We ran PBEsol on rhombohedral CuGaC2O6 [R-3] and found that its CBM effective mass is 0.83 m_0.
When orthorhombic ordered AlP0.25As0.75 [Pmm2] is calculated with PBEsol, the enthalpy of formation is -0.46 eV/atom.
We ran LDA on tetragonal Mn3FeCo12 [P4/mmm] and found that its net magnetization is 0.47 μ_B/atom.
When Zr2CN [P3m1] is calculated with r2SCAN (remark: doubtful: it includes the strain energy of another functional's geometry), the E − E(P-3m1 ordering) is -19.33 meV/atom.
When monoclinic ordered Hf0.5Ti0.5O2 [P21/m] (at 6 GPa) is calculated with GLLB-SC, the calculated direct gap E_g,dir is 5.026 eV.
When Ge3SSe2 [Immm] is calculated with PBEsol, the enthalpy of formation is -0.26 eV/atom.
We ran PBEsol on A-type yttrium(III) oxide [P-3m1] and found that its frequency of the lowest Γ-point optical mode (negative values denote imaginary frequencies) is 140.1 cm⁻¹.
When Co4HfZrSi4 [Cmmm] (+4.5% shear strain between [001] and [100]) is calculated with PBEsol, the electronic DOS in a window of about ±0.2 eV centered on the Fermi energy is 0.531 states/eV per atom, the energy difference ΔE with respect to the unstrained lattice is 7.897 meV/atom and the shearing stress (τ) is 4.279 GPa.
We ran PET-OMAD-S (machine-learned potential) on tetragonal Zn3SiO5 [P4/nmm] (-1% biaxial strain in the (001) plane) and found that its energy difference ΔE with respect to the unstrained lattice is 1.382 meV/atom and its average in-plane normal stress (+ tensile, − compressive) is -2.135 GPa.
When demicheleite-(Cl) (bismuth thiochloride) [Pnma] (-1% biaxial strain in the (001) plane) is calculated with r²SCAN+D3(BJ), the V/N is 25.7 Å3/atom. As measured, unstrained BiSCl (Pnma) has a volume of 25.33 Å³/atom (diffraction).
When CsCl-type SiRu (-0.8% biaxial strain in the (001) plane) is calculated with r2SCAN, the electronic DOS in a window of about ±0.2 eV centered on the Fermi energy is 0.105 states/eV per atom.
When Sr2Br3I [P-6m2] (+2.25% biaxial strain in the (10-10) plane) is calculated with PET-OMAD-S+D3(BJ) (machine-learned potential), the energy difference ΔE with respect to the unstrained lattice is 5.486 meV/atom and the average in-plane normal stress (+ tensile, − compressive) is 0.876 GPa.